Calculated properties

ordered Mg0.5Zn0.5SiO3 (R3)
functional: r2SCAN
average volume per atom: 8.9 A^3/atom

CaMg2PBi (P3m1), +2.4% biaxial strain in the (11-20) plane
functional: PBE0@PBE
calculated bandgap: 1.59 eV

hexagonal diamond Si (P63/mmc), under biaxial strain of -1% in the (10-10) plane
functional: PBEsol
lowest q = 0 optical phonon frequency ν_opt (minus sign if imaginary): 86.77 cm⁻¹

wurtzite SiGe (P63mc), at 2 GPa
functional: GW (G0W0 from PBE)
calculated bandgap: 0.87 eV
observed: Si0.5Ge0.5 (alloy, amorphous): optical gap = 1.43 eV (film, hydrogenated a-Si,Ge:H, about 50 at.% Ge, magnetron sputtered, Tauc plot)

NbMoCN (C2), -3% biaxial strain in the (001) plane
functional: SevenNet-0 (machine-learned potential)
average volume per atom: 10.7 A^3/atom

Ga7P4As3 (R3)
functional: PBEsol
E_form: -0.37 eV/atom

TiSnS4 (P3m1), P = 1 GPa
functional: PBE+D3(BJ)
unit-cell parameter a: 3.515 Å
unit-cell edge length c: 11.24 Å
crystal density: 4.069 g cm⁻³
avg. NN distance rNN: 2.490 Å
minimum first-shell coordination distance d_min of Ti: 2.440 Å
maximum first-shell Ti–neighbour separation r_max: 2.446 Å

Pb2CGe (P3m1)
functional: PBEsol
average volume per atom: 24.5 A^3/atom

ZnGeN2 (P-6m2)
functional: optB88-vdW
remark: doubtful: it includes the strain energy of another functional's geometry
E_form: 0.61 eV/atom

VSiC2 (P63mc), -2.25% strain applied along the [1-100] axis
functional: vdW-DF-cx
electronic density of states near the Fermi level (within about 0.2 eV): 0.493 states/eV per atom

VSe2, nanosheet, in the SnSe2 lattice
functional: PBE
avg. NN distance rNN: 2.594 Å
geometric thickness (center to center of the outermost atoms): 2.652 Å
mean V-site bond distance (CN = 6): 2.594 Å

In2Ga3AsN4 (P1), +0.8% strain applied along the [001] axis
functional: PBE
remark: doubtful: the gap is so narrow that the bands may be inverted
CBM effective mass: 0.04 mₑ

YSc2In2N5 (Cm)
functional: PBEsol
hole effective mass mh* harmonically averaged over directions: 0.520 mₑ

CoAl3 (Pm-3m), [111] axis strained by +2.4%, remaining dimensions unchanged
functional: LDA
electronic density of states near the Fermi level (within about 0.2 eV): 0.398 states/eV per atom
average vF: 5.389 10⁵ m/s
E_strained − E_unstrained: 5.259 meV atom⁻¹
uniaxial stress (+ tensile, − compressive): 5.034 GPa

ZnSiO3 ilmenite
functional: rigid-ion Morse (force field)
energy relative to the Imm2 phase: -115.4 meV atom⁻¹

hcp Rh (P63/mmc), at 4.5 GPa
functional: rSCAN
average volume per atom: 13.7 A^3/atom
observed: Rh (Fm-3m) at ambient pressure: volume = 13.75 Å³/atom (diffraction)

MnTe2 (Pa-3), in the RuTe2 lattice
functional: PET-OMat-S (machine-learned potential)
G_Hill: 58.37 GPa
isotropic Young's modulus in the Voigt–Reuss–Hill (VRH) scheme: 122.0 GPa
elastic stiffness c11: 129.3 GPa
elastic stiffness c12: 2.28 GPa
elastic stiffness c44: 55.16 GPa
Poisson's ratio (Hill): 0.045

SrCu2N2 (P2/m), under biaxial strain of -1.5% in the (010) plane
functional: PBEsol
calculated bandgap: 0.00 eV

GeSSe, nanosheet, -1.5% in-plane biaxial strain
functional: HSE06
calculated Eg (direct): 1.436 eV

La3FeAl2O9 (P4/mmm), under biaxial strain of +1.6% in the (001) plane
functional: PBEsol
remark: doubtful
maximum local spin moment: 2.102 μ_B

bcc Nb
functional: PBEsol
total DOS at the Fermi energy: 1.456 states/eV per atom
average vF: 6.028 10⁵ m/s

NaAlI4, nanosheet
functional: RPBE
VBM depth below vacuum: 6.04 eV

Cs2PbSnI6 (P4/m), under biaxial strain of -1.2% in the (001) plane
functional: PBE
CBM effective mass: 0.13 mₑ

layered perovskite Sr2MoO4 (I4/mmm), +1.2% strain applied along the [110] axis
functional: PBE
electronic density of states near the Fermi level (within about 0.2 eV): 0.367 states/eV per atom